DFT results

According to DFT-PBEsol, infinite-layer LaNiO₂ has a cell length a of 3.896 Å and a c-axis length of 3.345 Å. Experiment gives LaNiO2 (P4/mmm) a = 3.958, c = 3.363 Å (infinite-layer tetragonal, 300 K, powder XRD).

According to DFT-HSE06, tetragonal Re₂Al (space group I4/mmm) has a cell length a of 2.986 Å and a c-axis length of 9.490 Å. Measurements on Re2Al (I4/mmm) find a = 2.98, c = 9.58 Å (powder).

At the B3LYP level, LiYbW2O8 (space group P2/c) shows a cell length a of 4.994 Å, a unit-cell parameter b of 6.023 Å, a c-axis length of 10.955 Å and an interaxial angle β of 115.31 °.

At the r2SCAN+rVV10 level, monoclinic hafnia (space group P2₁/c) shows a cell length a of 5.091 Å, a unit-cell parameter b of 5.184 Å, a c-axis length of 5.260 Å and an interaxial angle β of 99.27 °. As measured, it has a = 5.116, b = 5.172, c = 5.295 Å (on the paper's own axes).